Computed values

r2SCAN+DMFT at 600 K with a fixed double counting predicts that L12-ordered AuFe3 (double counting: fixed, bands: r2scan, kelvin: 600) has a percentage of magnetic-ion-derived states at the poorer edge of the DMFT gap E_g, reported as 0 if E_g is zero or set by a wide band of 0.00 % and an average long-lived magnetic moment of the Fe atoms from DMFT of 2.08 Bohr magnetons. r2SCAN meta-GGA predicts that FeMnB2 (P21/m) has a largest atomic magnetic moment of 2.17 Bohr magnetons, a μ_0M of 1.48 T, an absolute spin polarisation at the Fermi level of 17 % and an energetic preference for ferromagnetism over the lowest-lying alternative ordering of 59 meV per magnetic atom. Measurements on FeMnB2 (alloy, Pnma) find a saturation moment per atom of 0.6816 μB (magnetometry). the RPA on formation and cohesion (on r2SCAN's orbitals) gives orthorhombic Ni2Si a cohesive energy E_coh from ACFDT-RPA of 4.77 eV per atom and a compound formation energy from RPA total energies of -0.439 eV per atom. Experimentally, it has a formation enthalpy of -33.5 kcal/mol (298 K). r2SCAN meta-GGA predicts that CaGe2O5 (Pbam) has a ρ of 5.08 g/cc, an energy relative to competing phases of -12 meV per atom and a cohesive energy of 5.29 eV per atom. In experiments on CaGe2O5 (phase not stated), the density is 4.86 g/cm³. r2SCAN meta-GGA gives full-Heusler AlCrCo2 a formation energy from the elements of -0.20 eV per atom. r2SCAN+rVV10 gives Sr2GaSbS5 (Pnma) an atomic volume of 24.5 A^3/atom. HSE06 hybrid DFT gives AuTlS2 (P4/mbm) a calculated minimum direct band gap of 1.43 eV, a ρ of 7.47 g/cc and an energy relative to competing phases of 45 meV per atom. r2SCAN meta-GGA predicts that Mg4ZrN4 (P-1) has a ρ of 3.53 g/cc, an energy relative to competing phases of 115 meV per atom and a cohesive energy of 4.63 eV per atom.